DFT results

Task: estimate the DFT (r2SCAN) result for MgAgCuIn (F-43m).
Answer: lattice constant a 6.510 Å, D$_{calc}$ 7.475 g/cm³, mean nearest-neighbour distance 2.819 Å and shortest interatomic contact 2.819 Å

Task: estimate the DFT (r2SCAN) result for Pd$_5$CuSe$_8$ (I$\bar{4}$m2).
Answer: lattice constant a 7.428 Å and cell parameter along the c axis 10.50 Å

Task: estimate the hybrid DFT (HSE06) result for Mg$_5$ZnO$_6$ (P$\bar{4}$m2).
Answer: lattice constant a 5.583 Å and cell parameter along the c axis 5.573 Å

Q: What does DFT (r2SCAN) give for CsH$_2$I (Pmmn)?
A: The lattice constant a is 5.500 Å, the length of lattice vector b is 5.690 Å and the cell parameter along the c axis is 8.084 Å.

Q: What does DFT (r2SCAN) give for Rh$_8$Cu (I4/mmm)?
A: The lattice constant a is 8.026 Å, the cell parameter along the c axis is 3.789 Å, the D$_{calc}$ is 12.07 g/cm³, the mean nearest-neighbour distance is 2.664 Å and the shortest interatomic contact is 2.659 Å.

Q: What does DFT (r2SCAN) give for Na substituting for Li in a sheet of Li2PdI6 (1 in 8)?
A: The lattice constant a is 7.183 Å, the height difference Δz between the highest and lowest atoms is 3.246 Å, the average distance from the impurity site to the 6 nearest atoms is 3.093 Å and the relative variation of the area per atom is 1.640 %.

Q: What does DFT (r2SCAN) give for a Zn atom occupying an Au lattice site ($\mathrm{Zn_{Au}}$) in A15 Ta$_3$Au (Pm$\bar{3}$n) (substitution level 1/8)?
A: The lattice constant a is 5.202 Å, the average distance from the impurity site to the 12 nearest atoms is 2.837 Å and the relative change in volume per atom is -0.432 %.

Q: What does DFT (r2SCAN) give for strontium telluride (P6$_3$/mmc)?
A: The lattice constant a is 4.665 Å, the cell parameter along the c axis is 8.115 Å, the D$_{calc}$ is 4.673 g/cm³, the mean nearest-neighbour distance is 3.372 Å and the avg. distance from Sr to its 6 NNs is 3.372 Å.
Experiment gives SrTe (rock-salt, Fm-3m) a density of 4.83 g/cm³.

Q: What does DFT (r2SCAN) give for Ge substituting for In in TiAl3-type Pd3In (I4/mmm) (1 in 8)?
A: The lattice constant a is 4.131 Å, the cell parameter along the c axis is 7.425 Å, the average distance from the impurity site to the 12 nearest atoms is 2.783 Å and the relative change in volume per atom is -0.905 %.

Q: What does DFT (r2SCAN) give for V substituting for Ti in TiPdGe (P31m) (1 in 9)?
A: The lattice constant a is 6.568 Å, the cell parameter along the c axis is 3.721 Å, the average distance from the impurity site to the 11 nearest atoms is 2.837 Å and the relative change in volume per atom is -0.677 %.

Task: estimate the DFT (r2SCAN) result for TiNbAlN (P$\bar{6}$m2).
Answer: lattice constant a 3.002 Å, cell parameter along the c axis 13.91 Å, D$_{calc}$ 5.562 g/cm³, mean nearest-neighbour distance 2.289 Å and shortest interatomic contact 2.062 Å

Q: What does DFT (r2SCAN) give for BaIrPtO$_6$ (P312)?
A: The lattice constant a is 5.287 Å, the cell parameter along the c axis is 5.731 Å, the D$_{calc}$ is 7.428 g/cm³, the mean nearest-neighbour distance is 2.040 Å and the avg. distance from O to its 2 NNs is 1.981 Å.

Task: estimate the DFT (r2SCAN) result for an Al atom occupying a Sn lattice site ($\mathrm{Al_{Sn}}$) (next to 3 S and 3 Te) in ordered Pb$_2$SnS$_{1.5}$Te$_{1.5}$ (P3m1) (substitution level 1/6).
Answer: lattice constant a 4.398 Å, cell parameter along the c axis 21.27 Å, average distance from the impurity site to the 6 nearest atoms 2.729 Å and relative change in volume per atom -0.396 %

Task: estimate the hybrid DFT (HSE06) result for Rb$_2$SnSb$_2$ (C2/c).
Answer: lattice constant a 10.86 Å, length of lattice vector b 14.95 Å and cell parameter along the c axis 7.523 Å

Q: What does hybrid DFT (HSE06) give for a Br atom occupying a S lattice site ($\mathrm{Br_{S}}$) (site 1 of 3) in copper zinc silicon sulfide (Pmn2$_1$) (substitution level 1/16)?
A: The lattice constant a is 7.354 Å, the length of lattice vector b is 6.607 Å, the cell parameter along the c axis is 6.192 Å, the average distance from the impurity site to the 4 nearest atoms is 2.604 Å and the relative change in volume per atom is 2.590 %.

Q: What does DFT (r2SCAN) give for Y$_3$PdAg$_2$ (P4/mmm)?
A: The lattice constant a is 3.572 Å and the cell parameter along the c axis is 10.82 Å.

Task: estimate the DFT (PBEsol) result for a two-dimensional crystal of Bi$_2$Sb$_4$S$_4$Te$_5$.
Answer: lattice constant a 4.112 Å, length of lattice vector b 10.89 Å and height difference Δz between the highest and lowest atoms 7.289 Å

Q: What does DFT (PBEsol) give for a Cl atom occupying an I lattice site ($\mathrm{Cl_{I}}$) (site 2 of 2) in InSnI$_3$ (Cmcm) (substitution level 1/18)?
A: The lattice constant a is 4.477 Å, the length of lattice vector b is 14.74 Å, the cell parameter along the c axis is 11.47 Å, the average distance from the impurity site to the 4 nearest atoms is 3.121 Å and the relative change in volume per atom is -0.851 %.

Q: What does DFT (r2SCAN) give for Co3PdNi3 (R3)?
A: The lattice constant a is 6.657 Å and the cell parameter along the c axis is 6.184 Å.

Task: estimate the hybrid DFT (HSE06) result for Ba3WO5Cl2 (P21/m).
Answer: lattice constant a 5.824 Å, length of lattice vector b 11.52 Å and cell parameter along the c axis 7.532 Å

Q: What does DFT (r2SCAN) give for a Pt atom occupying a Cr lattice site ($\mathrm{Pt_{Cr}}$) in potassium chromite (C2/m) (substitution level 1/8)?
A: The lattice constant a is 5.309 Å, the length of lattice vector b is 3.102 Å, the cell parameter along the c axis is 6.199 Å, the average distance from the impurity site to the 6 nearest atoms is 2.168 Å and the relative change in volume per atom is 1.968 %.

Task: estimate the DFT (PBEsol) result for CuMn$_2$InSe$_4$ (I$\bar{4}$2m).
Answer: lattice constant a 5.709 Å and cell parameter along the c axis 11.52 Å
When CuMn2InSe4 (I-42m) is measured, a = 5.811, c = 11.574 Å (powder X-ray diffraction).

Q: What does DFT (r2SCAN) give for BaPtBi (P-6m2)?
A: The lattice constant a is 4.736 Å and the cell parameter along the c axis is 4.845 Å.

Q: What does DFT (r2SCAN) give for a Sb atom occupying an As lattice site ($\mathrm{Sb_{As}}$) in Sc$_4$GeAsTe$_2$ (P2/m) (substitution level 1/4)?
A: The lattice constant a is 6.973 Å, the length of lattice vector b is 4.021 Å, the cell parameter along the c axis is 7.089 Å, the average distance from the impurity site to the 6 nearest atoms is 2.862 Å and the relative change in volume per atom is 1.493 %.

Q: What does DFT (r2SCAN) give for IrAlO$_4$ (I4$_1$md)?
A: The lattice constant a is 6.255 Å and the cell parameter along the c axis is 5.966 Å.

Q: What does DFT (r2SCAN) give for a Si atom occupying an As lattice site ($\mathrm{Si_{As}}$) (site 2 of 6) in In$_6$AlAs$_6$Sb (Cm) (substitution level 1/18)?
A: The lattice constant a is 7.455 Å, the length of lattice vector b is 4.303 Å, the cell parameter along the c axis is 24.98 Å, the average distance from the impurity site to the 4 nearest atoms is 2.568 Å and the relative change in volume per atom is -0.484 %.

Q: What does DFT (PBEsol) give for Ti$_5$Co$_4$Al (P4/mmm)?
A: The lattice constant a is 2.868 Å, the cell parameter along the c axis is 16.24 Å, the D$_{calc}$ is 6.245 g/cm³, the mean nearest-neighbour distance is 2.560 Å and the shortest interatomic contact is 2.488 Å.

Task: estimate the DFT (r2SCAN) result for Ni$_6$GaAl$_5$ (Cmmm).
Answer: lattice constant a 4.059 Å, length of lattice vector b 12.19 Å and cell parameter along the c axis 5.704 Å

Q: What does DFT (r2SCAN) give for Te substituting for Cu in CuO (P42/mmc) (1 in 16)?
A: The lattice constant a is 2.935 Å, the cell parameter along the c axis is 5.172 Å, the average distance from the impurity site to the 4 nearest atoms is 2.184 Å and the relative change in volume per atom is 3.748 %.

Q: What does DFT (r2SCAN) give for a N atom occupying an O lattice site ($\mathrm{N_{O}}$) (next to 2 Ti) in Sr$_3$ScTi$_2$O$_9$ (P$\bar{3}$m1) (substitution level 1/18)?
A: The lattice constant a is 5.633 Å, the cell parameter along the c axis is 6.840 Å, the average distance from the impurity site to the 2 nearest atoms is 2.077 Å and the relative change in volume per atom is 0.291 %.

Task: estimate the DFT (r2SCAN) result for a Sb atom occupying a Ge lattice site ($\mathrm{Sb_{Ge}}$) (site 1 of 4) in Ni$_6$PtGe$_4$ (P3m1) (substitution level 1/12).
Answer: lattice constant a 3.930 Å, cell parameter along the c axis 10.97 Å, average distance from the impurity site to the 7 nearest atoms 2.667 Å and relative change in volume per atom 1.747 %

Task: estimate the DFT (r2SCAN) result for Y3CuSnS7 (P63).
Answer: lattice constant a 9.743 Å and cell parameter along the c axis 6.250 Å
Experiment gives it a = 9.67 Å (hexagonal).